Computed values

cubic LiNiAl$_2$ [Fm-3m, no. 225] by WC => cell volume per atom 13 Å³/atom
tetragonal Al$_4$Sb$_3$Bi [P-4m2, no. 115] by r²SCAN => theoretical lowest direct band-gap energy E$_{dir}$ 1.292 eV
GeTiO4 [Pmn21], on the lattice of GeSiO4 by GGA-PBEsol => directionally averaged hole effective mass (harmonic mean) 1.854 m0
hexagonal WVS4 [P-6m2] by GGA-PBEsol => N(E) within ~0.2 eV of E$_F$ 0.415 states/eV per atom, spin polarization around the Fermi energy -22.93 %, maximum spin magnetic moment on a single atom 0.425 Bohr magnetons
orthorhombic Sb$_2$Se$_3$ [Pnma, no. 62], (100) biaxial strain, ε = -2.25% by r2SCAN+D3(BJ) => cell volume per atom 27 Å³/atom; vs measured: unstrained Sb2Se3 (Pnma): volume 26.92 Å³/atom (diffraction)
tetragonal ordered W$_{0.5}$Mo$_{0.5}$O$_3$ [P4mm, no. 99], (001) biaxial strain, ε = -1% by r²SCAN => strain energy 3.863 meV per atom, avg. in-plane stress (+ = tension) -4.122 GPa
orthorhombic ordered Hf$_{0.5}$Zr$_{0.5}$C [Imma, no. 74] by GGA-PBEsol => cell volume per atom 12 Å³/atom
rhombohedral ordered In$_{0.8}$Ga$_{0.2}$P$_{0.6}$Sb$_{0.4}$ [R3m, no. 160] by PET-OMat-S (machine-learned potential) => cell volume per atom 29 Å³/atom
hexagonal ordered In$_{0.5}$Ga$_{0.5}$S$_{0.5}$Se$_{0.5}$ [P-6m2, no. 187], ε_[1-100] = -2%, uniaxial by PBE+D3(BJ) => lowest Γ-point phonon frequency excluding acoustic modes (imaginary reported as negative) 17.42 cm⁻¹
monoclinic LaAlNb$_2$O$_8$ [C2, no. 5] by MACE-MPA-0+D3(BJ) (machine-learned potential) => Voigt–Reuss–Hill shear modulus 46.98 GPa, Young's modulus E in the Hill approximation 120.9 GPa
Al6N5Sb [P3m1] by PET-OMat-S (machine-learned potential) => heat of formation -1.1 eV per atom
tetragonal Ba$_2$FeNbO$_6$ [P4/mmm, no. 123], in the ferromagnetic phase by HSE03 => magnetization M 0.5 μB per atom
orthorhombic In$_3$N$_2$Sb [Imm2, no. 44] by r2SCAN+rVV10 (remark: doubtful) => N(E) within ~0.2 eV of E$_F$ 0.148 states/eV per atom
ZnCdSi2O6 [Cm], +1.5% biaxial strain in the (010) plane, other dimensions held by PBE+D3 => theoretical band gap 1.2 eV
orthorhombic Hf$_2$ZrSiO$_8$ [Amm2, no. 38] by TPSS (remark: doubtful) => directionally averaged hole effective mass (harmonic mean) 4.393 m0
cubic ordered Ge$_{2.5}$Si$_{0.5}$N$_4$ [F-43m, no. 216] by PET-OMat-S (machine-learned potential) => cell volume per atom 10 Å³/atom
CoNi3Si8 [Cmmm] by GFN1-xTB (tight binding) => cell volume per atom 15 Å³/atom
NbO2 [I41/amd] by WC => N(E) within ~0.2 eV of E$_F$ 0.246 states/eV per atom
orthorhombic ordered Sn$_{0.5}$Si$_{0.5}$O$_2$ [Cmmm, no. 65], ε_[001] = -1%, uniaxial by rigid-ion Morse (force field) => strain energy 0.982 meV per atom, axial stress under uniaxial loading (tensile positive) -3.150 GPa
Ga4AlAs2Sb3 [R3m] by PET-OMat-S (machine-learned potential) => Voigt–Reuss–Hill shear modulus 30.16 GPa, Young's modulus E in the Hill approximation 75.17 GPa, C$_{11}$ 93.66 GPa, C$_{12}$ 29.59 GPa, C$_{13}$ 23.27 GPa, C$_{33}$ 104.4 GPa
trigonal Fe$_5$Ni [P-3m1, no. 164] by EAM (force field) => Voigt–Reuss–Hill shear modulus 34.43 GPa, Young's modulus E in the Hill approximation 94.15 GPa, C$_{11}$ 213.1 GPa, C$_{12}$ 86.91 GPa, C$_{13}$ 56.98 GPa, C$_{33}$ 235.6 GPa
trigonal TiMoN$_2$ [P-3m1, no. 164], under 7.5 GPa by AM05 => N(E) within ~0.2 eV of E$_F$ 0.247 states/eV per atom
tetragonal LiLaBi$_2$ [P4/nmm, no. 129], ε_[110] = +1.5%, uniaxial by r²SCAN => a-axis lattice constant 4.546 Å, length of lattice vector c 11.14 Å, density 8.130 g/cm3, ⟨d$_{NN}$⟩ 3.081 Å, minimum first-shell distance around Li 2.875 Å, longest Li bond length in the first coordination shell 3.661 Å
PbSiPAs [R3m] by PBE+D3(BJ) => theoretical band gap 0.4 eV
tetragonal K$_2$HF [P4/mmm, no. 123], (110) biaxial strain, ε = +3% by PET-MAD-S 1.6 (machine-learned potential) => strain energy 6.268 meV per atom, avg. in-plane stress (+ = tension) 1.523 GPa
tetragonal ordered RbBr$_{0.5}$I$_{0.5}$ [P4/mmm, no. 123], lattice fixed to that of Cs$_2$BrI by GGA-PBEsol => ⟨d$_{NN}$⟩ 3.725 Å, Rb-site bond length averaged over the 6 nearest neighbours 3.726 Å
tetragonal ordered Sr$_{0.5}$Ca$_{0.5}$TiO$_3$ [P4/mmm, no. 123] by GGA-PBEsol => CBM effective mass 0.53 m0
tetragonal SrMn$_2$BiO$_6$ [I4mm, no. 107], in the ferromagnetic phase by GGA-PBEsol => N(E) within ~0.2 eV of E$_F$ 0.121 states/eV per atom, spin polarization around the Fermi energy 93.32 %, maximum spin magnetic moment on a single atom 3.146 Bohr magnetons
TaPt7Si8 [Pm] by r²SCAN => density 12.05 g/cm3, ⟨d$_{NN}$⟩ 2.438 Å, a-axis lattice constant 8.257 Å, lattice constant b 3.573 Å, length of lattice vector c 8.307 Å, angle between the a and c axes of the conventional cell 95.17 °
Rb8GaNbO8 [C2/m] by r²SCAN => theoretical band gap 0.0 eV
monoclinic HfTi$_5$C$_3$N$_3$ [Cm, no. 8] by GFN1-xTB (tight binding) (remark: without LO-TO splitting) => highest Γ-point phonon frequency 651 cm⁻¹
rock-salt RbBr [Fm-3m] by PBE+SOC => theoretical lowest direct band-gap energy E$_{dir}$ 4.035 eV; vs measured: band gap 7.4 eV (rocksalt)